Computed values

r2SCAN+rVV10 run on Mn5Se2S3 [R3m] finished: V/N = 22.3 A^3/atom
HSE06 hybrid DFT run on BaLu2O4 [Cmcm] finished: V/N = 15.1 A^3/atom
r2SCAN meta-GGA run on Nb2Ni3CdSn3 [Imm2] finished: V/N = 18.2 A^3/atom
r2SCAN meta-GGA run on KLiTe [P4/nmm] finished: V/N = 30.1 A^3/atom [lab value: volume 30.12 Å³/atom (diffraction)]